First-principles data

Crystal; Symmetry; System; Functional; Result; experiment
Ge4SiTe5; R3m; temperature: 600, bands: hse06, carriers: electrons, doping: 19; r²SCAN's bands fitted to HSE06's (with spin-orbit coupling); HSE06 band gap of the underlying bands, including spin–orbit coupling 0.46 eV; -
CoLiO₂; Pnma; -; r²SCAN; E_f -1.7 eV per atom; CoLiO2 (R-3m): formation enthalpy = -679.6 kJ/mol, or -1.761 eV/atom (powder, 300 K)
ordered K₀.₅Na₀.₅AlSb₄; P2₁/m; -; strained cells' levels (r²SCAN, without spin-orbit coupling); deformation potential Ξ of the conduction band 3.5 eV; -
AlAsO4; P3221; -; r²SCAN; "lattice thermal conductivity along the a axis at room temperature from the Boltzmann transport equation with r2SCAN 3.38 W/m·K; lattice thermal conductivity along the b axis at room temperature (BTE, r2SCAN) 3.38 W/m·K; c-axis lattice thermal conductivity at room temperature from the Boltzmann transport equation with r2SCAN 7.34 W/m·K; phonon MFP at 50% of cumulative κL at room temperature from the Boltzmann transport equation with r2SCAN 29.7 nm; r2SCAN-BTE orientationally averaged lattice thermal conductivity at room temperature in the isotopically pure limit 4.70 W/m·K; fractional four-phonon contribution to the inverse lifetime of heat-carrying phonons at room temperature from Boltzmann transport theory at the r2SCAN level 27.0 %"; -